DFT results

## manganese disulfide [#58]
r2SCAN results
magnetisation: 0.67 T
spin polarisation at Fermi level: 93 %

## hexavanadium tridecaoxide [#12]
r2SCAN results
magnetisation: 0.22 T
spin polarisation at Fermi level: 100 %

## Mn2EuO8 [#164]
r2SCAN+rVV10 results
magnetisation: 0.53 T
spin polarisation at Fermi level: 100 %

## quadruple perovskite Fe4Cu3SrO12
r2SCAN results
magnetisation: 0.79 T
spin polarisation at Fermi level: 77 %

## InIrBa2 [#8]
r2SCAN+rVV10 results
magnetisation: 0.025 T
spin polarisation at Fermi level: 2 %

## CrTeBr [#156]
r2SCAN+rVV10 results
magnetisation: 0.44 T

## BaIr [R-3m]
r2SCAN+rVV10 results
magnetisation: 0.14 T
spin polarisation at Fermi level: -26 %

## Ni6Sc12Ge [#204]
r2SCAN results
magnetisation: 0.027 T
spin polarisation at Fermi level: -25 %

## PuKBr4 [#12]
r2SCAN+rVV10 results
magnetisation: 0.27 T

## Pu3SrBr8 [#166]
r2SCAN+rVV10 results
magnetisation: 0.51 T
spin polarisation at Fermi level: 100 %

## CrTeSe [#12]
r2SCAN+rVV10 results
magnetisation: 0.40 T
spin polarisation at Fermi level: 44 %

## CoCr3 [#223]
r2SCAN results
magnetisation: 0.016 T
spin polarisation at Fermi level: 2 %

## Sr3Cr2O8 [R-3m]
r2SCAN results
magnetisation: 0.13 T
spin polarisation at Fermi level: 100 %
measured: Sr3Cr2O8 (monoclinic, orbitally ordered, C2/c): saturation moment per atom = 0.1515 μB (single crystal, in a saturating field, 1.5 K, pulsed high-field magnetisation)

## V9O17 [P-1]
r2SCAN results
magnetisation: 0.50 T
spin polarisation at Fermi level: 100 %

## C38-type manganese aluminum germanide
r2SCAN results
magnetisation: 0.62 T
spin polarisation at Fermi level: 45 %
measured: saturation magnetisation = 0.36 T

## BaCaZn [P4/nmm]
r2SCAN+rVV10 results
magnetisation: 0.008 T
spin polarisation at Fermi level: -8 %

## Sr2FeO4 [I4/mmm]
r2SCAN results
magnetisation: 0.49 T
spin polarisation at Fermi level: 35 %

## IrCrBr6 [#5]
r2SCAN+U+rVV10 results
magnetisation: 0.17 T

## CrYI6 [#5]
r2SCAN+U+rVV10 results
magnetisation: 0.11 T